According to r2SCAN+rVV10, MgCu2SiTeSe3 [Cm, #8] has a magnetic moment of 0.00 μB per atom. According to BEEF-vdW, on RPBE's structures, the A15 HgZr3(100) surface (slab: large) has a ΔE_ads of H* (DFT, BEEF-vdW) of -0.98 eV. According to DFT-r2SCAN, the HgMgO2(01-12) surface [R-3m, #166] has a γ_surf of 0.51 J/m². At the the study of adsorption in HSE06+D4 (starting from r2SCAN+rVV10's structures) level, the (100) surface of TeSe2 [C2] shows an energy of adsorption of CO from the D4-corrected HSE06 hybrid functional of -0.13 eV. At the r2SCAN+rVV10 level, BaTiAs2O8 [C2/m, #12] shows a K0 of 61 GPa. According to r2SCAN+rVV10, BaTe2F10 [C2/c, #15] has a formation energy of -2.80 eV/atom. According to DFT-r2SCAN, the AlGaMn(001) surface [P4/nmm, #129] (remark: on (001), C next to Al, H to Al and Ga) has a r2SCAN CH4(g) dissociative chemisorption barrier of 1.123 eV and a CH4 dissociation TS energy (r2SCAN) of 1.12 eV. According to DFT-r2SCAN, ZnBaS2 [Pnma, #62] has an electronic part of the relative permittivity at the r²SCAN level of 5.28. According to r2SCAN+rVV10, In24RuAs7Te24 [Cm] has a formation energy of -0.32 eV/atom. At the DFT-r2SCAN level, CuV2 [P21/m, #11] shows a cell volume per atom of 12.8 A^3/atom. According to DFT-r2SCAN, MgAg2SiS4 [Pmn21, #31] has a magnetic moment of 0.00 μB per atom. At the DFT-r2SCAN level, NiGaGe [F-43m] shows a G-modulus of 46 GPa and an E of 121 GPa. According to DFT-r2SCAN, PdCuS2 [Pmna, #53] has a cell volume per atom of 18.4 A^3/atom. Measurements on Sb2Se2S (alloy, Pnma) find a band gap of 1.25 eV (nanostructure, optical absorption). At the an optimally tuned hybrid with spin-orbit coupling level, Sb2Se2S [Pnma] shows a calculated Eg of 1.49 eV. According to r2SCAN+U+rVV10, YScO3 [Pnma] (no spin) has a formation energy of -3.95 eV/atom. At the DFT-r2SCAN level, a neutral Zn vacancy in Cu10Hg3Zn2Sn5S20 [C2] (Zn-rich) shows an energy of formation of 2.26 eV.